DFT results

With PBEsol, we obtain for N substituting for O (site 3 of 5) in ZnMoO4 (C2/m) (1 in 16) (remark: doubtful) a theoretical largest energy gap near the Fermi level of 1.810 eV. Experiment gives undoped ZnMoO4 (P2/c) a band gap of 3.17 eV (powder, diffuse reflectance). Calculations on Sb incorporated on the S sublattice (site 3 of 7) in Cd$_4$HgS$_7$Zn$_2$ (Cm) (1 of 21 replaced) with HSE06 (remark: doubtful) yield a theoretical largest energy gap near the Fermi level of 0.919 eV. With optB88-vdW, we obtain for a neutral Cd vacancy in CdGa2SiO6 (P-3m1) (40-atom cell) a theoretical largest energy gap near the Fermi level of 0.537 eV and a theoretical HOMO-LUMO gap of 0.000 eV. With r2SCAN, we obtain for tetragonal S$_2$Si a theoretical largest energy gap near the Fermi level of 3.537 eV and a theoretical HOMO-LUMO gap of 3.537 eV. With r²SCAN0, we obtain for a neutral vacant O site (next to 2 Nb and 1 Zr) in NNbO$_3$Zr (P2$_1$) (supercell of 24 atoms) a theoretical largest energy gap near the Fermi level of 2.253 eV and a theoretical HOMO-LUMO gap of 1.815 eV. With PBEsol+D3(BJ), we obtain for 3R-CuGaO$_2$ a theoretical largest energy gap near the Fermi level of 0.858 eV and a theoretical HOMO-LUMO gap of 0.858 eV. Measurements on it find a band gap of 2.55 eV (powder, optical absorption). With HSE06, we obtain for Si substituting for P in Na2ThP2 (P-3m1) (1 in 18) a theoretical largest energy gap near the Fermi level of 0.880 eV, a net spin magnetisation per cell of 1 μB and a largest local spin magnetic moment μ$_{spin}$ of 0.184 μB. With HSE06, we obtain for As$_5$Ga$_3$In$_4$P$_2$ (Cm) a theoretical largest energy gap near the Fermi level of 0.486 eV and a theoretical HOMO-LUMO gap of 0.486 eV.